Simulation summary

| Compound | Symmetry | Case | Theory | Remark | Result | observed |
|---|---|---|---|---|---|---|
| Al3CoTa2 | R-3m, No. 166 | at 10 gigapascals | r2SCAN+rVV10 | - | density of states within about 0.2 eV of the Fermi level 0.711 states/eV per atom | - |
| GaAlZn4Ba2Ge2 | Amm2, No. 38 | using the Ba2Zn4AlGaSn2 cell parameters | GGA-PBEsol | - | density of states within about 0.2 eV of the Fermi level 0.378 states/eV per atom | - |
| WSeTe | C2/m, No. 12 | biaxial ε∥ = -2%, (100) plane | optPBE-vdW | - | density of states within about 0.2 eV of the Fermi level 0.289 states/eV per atom; energy relative to the unstrained cell 11.98 meV/atom; mean in-plane stress, positive in tension -3.748 GPa | - |
| Zn2As | P4/nmm, No. 129 | - | rMS-RPBEl | - | density of states within about 0.2 eV of the Fermi level 0.320 states/eV per atom | - |
| Sn2Al3CoY3 | P-62m, No. 189 | - | optB88-vdW | - | density of states within about 0.2 eV of the Fermi level 0.382 states/eV per atom | - |
| Ag2Au3 | C2/m, No. 12 | at 4 gigapascals | GGA-PBEsol | - | density of states within about 0.2 eV of the Fermi level 0.262 states/eV per atom | - |
| TaVGa | Imma | +0.5% biaxial strain in the (100) plane | GGA-PBEsol | - | density of states within about 0.2 eV of the Fermi level 0.743 states/eV per atom; energy relative to the unstrained cell 0.728 meV/atom; mean in-plane stress, positive in tension 1.650 GPa | - |
| PtCu3 | C2/m | on the lattice of PtAu3 | N12 | - | density of states within about 0.2 eV of the Fermi level 0.411 states/eV per atom; mean Fermi velocity 6.528 10⁵ m/s | - |
| NiLaO4 | P-1, No. 2 | [001] axis strained uniaxially by -1% | PBEsol+SOC | - | density of states within about 0.2 eV of the Fermi level 0.521 states/eV per atom; largest spin moment on one atom 0.505 μB; largest orbital moment on one atom, in size 0.072 μB | - |
| InGa3NAs3 | Amm2, No. 38 | - | BEEF-vdW | - | density of states within about 0.2 eV of the Fermi level 0.249 states/eV per atom | - |
| tin carbide (SnC) | Imm2, No. 44 | - | HSE | - | density of states within about 0.2 eV of the Fermi level 0.097 states/eV per atom | - |
| Heusler Co2FeGe | Fm-3m, No. 225 | ε = +1.6% along [111], all other strain components zero | HSE | - | density of states within about 0.2 eV of the Fermi level 0.118 states/eV per atom; spin polarisation near the Fermi level 99.01 %; largest spin moment on one atom 3.316 μB; energy relative to the unstrained cell 3.271 meV/atom; uniaxial stress, positive in tension 5.502 GPa | - |
| HgNi2Sc3 | P4/mmm, No. 123 | using the Sc3Ni2Zn cell parameters | GGA-PBEsol | - | density of states within about 0.2 eV of the Fermi level 0.725 states/eV per atom | - |
| Ru3Ta2Hf | P4/mmm, No. 123 | using the HfZr2Ru3 cell parameters | optB88-vdW | - | density of states within about 0.2 eV of the Fermi level 1.281 states/eV per atom | - |
| Al2C | P63/mmc | - | GGA-PBEsol | doubtful | density of states within about 0.2 eV of the Fermi level 0.064 states/eV per atom | - |
| Zr2CuAs4 | P-4m2 | +1.5% biaxial strain in the (001) plane | WC | - | density of states within about 0.2 eV of the Fermi level 0.254 states/eV per atom | - |
| Sn2GeSi5 | P3m1 | +0.8% biaxial strain in the (0001) plane | OFR2 | - | density of states within about 0.2 eV of the Fermi level 0.069 states/eV per atom; energy relative to the unstrained cell 1.157 meV/atom; mean in-plane stress, positive in tension 1.282 GPa | - |
| GaInNSb | P21/m, No. 11 | - | TM | - | density of states within about 0.2 eV of the Fermi level 0.256 states/eV per atom | - |
| WNb2 | I4/mmm, No. 139 | - | DFT-LDA | - | density of states within about 0.2 eV of the Fermi level 0.900 states/eV per atom; mean Fermi velocity 5.621 10⁵ m/s | - |
| LaZnSi | Imma | - | GGA-PBEsol | - | density of states within about 0.2 eV of the Fermi level 0.555 states/eV per atom; shear modulus (Hill average) 49.39 GPa; Young's modulus (Hill average) 123.3 GPa; Drude plasma energy (mean over directions) 3.181 eV; resistivity times mean free path, ρλ (mean over directions) 22.01 10⁻¹⁶ Ω m²; Poisson's ratio (Hill average) 0.248 | - |
| MoW4Nb | C2/m, No. 12 | [010] axis strained uniaxially by -3% | HSE | - | density of states within about 0.2 eV of the Fermi level 0.308 states/eV per atom; energy relative to the unstrained cell 16.87 meV/atom; uniaxial stress, positive in tension -11.24 GPa | - |
| PtRu | P-6m2, No. 187 | - | r²SCAN | - | density of states within about 0.2 eV of the Fermi level 1.323 states/eV per atom; mean Fermi velocity 3.730 10⁵ m/s; Drude plasma energy (mean over directions) 6.754 eV; Drude plasma energy (in the basal plane) 6.862 eV; Drude plasma energy (along c) 6.532 eV; resistivity times mean free path, ρλ (mean over directions) 5.314 10⁻¹⁶ Ω m² | - |
| GaCu7 | Fm-3m, No. 225 | using the Cu7Si cell parameters | r2SCAN+SOC | doubtful: the k-mesh, or the interpolation on it, may be too coarse | density of states within about 0.2 eV of the Fermi level 0.237 states/eV per atom | - |
| SnLa4Se3 | I4/mmm, No. 139 | [100] axis strained uniaxially by -0.8% | GGA-PBEsol | - | density of states within about 0.2 eV of the Fermi level 0.451 states/eV per atom; energy relative to the unstrained cell 0.962 meV/atom; uniaxial stress, positive in tension -1.365 GPa | - |
| triiron nitride (Fe3N) | P6322, No. 182 | - | r²SCAN | - | density of states within about 0.2 eV of the Fermi level 0.596 states/eV per atom; spin polarisation near the Fermi level -25.92 %; largest spin moment on one atom 2.454 μB | ordered moment = 2 μB (powder, for Fe, SQUID magnetometry) |
| Mn5Si | R32 | - | GGA-PBEsol | - | density of states within about 0.2 eV of the Fermi level 1.395 states/eV per atom; spin polarisation near the Fermi level 15.09 %; shear modulus (Hill average) 36.80 GPa; Young's modulus (Hill average) 105.7 GPa; elastic constant C11 375.3 GPa; elastic constant C12 271.7 GPa | - |
| SnCoMnTi | F-43m, No. 216 | +3% biaxial strain parallel to (001), zero out-of-plane strain | GGA-PBEsol | - | density of states within about 0.2 eV of the Fermi level 0.344 states/eV per atom; mean Fermi velocity 1.495 10⁵ m/s; energy relative to the unstrained cell 32.33 meV/atom; mean in-plane stress, positive in tension 11.90 GPa | - |
| HfTa3CN3 | Amm2 | - | HISS | - | density of states within about 0.2 eV of the Fermi level 0.215 states/eV per atom | - |
| hcp copper | - | - | TM | - | density of states within about 0.2 eV of the Fermi level 0.326 states/eV per atom; mean Fermi velocity 9.482 10⁵ m/s | - |
| TaRuCN | Amm2, No. 38 | - | r²SCAN | - | density of states within about 0.2 eV of the Fermi level 0.486 states/eV per atom | - |
| AlCoIrZr | F-43m, No. 216 | - | GGA-PBEsol | - | density of states within about 0.2 eV of the Fermi level 0.373 states/eV per atom; mean Fermi velocity 3.738 10⁵ m/s; spin polarisation near the Fermi level 61.94 %; largest spin moment on one atom 0.952 μB | - |
| SnScMg2 | P4/mmm, No. 123 | - | HSE | - | density of states within about 0.2 eV of the Fermi level 0.292 states/eV per atom; mean Fermi velocity 8.075 10⁵ m/s | - |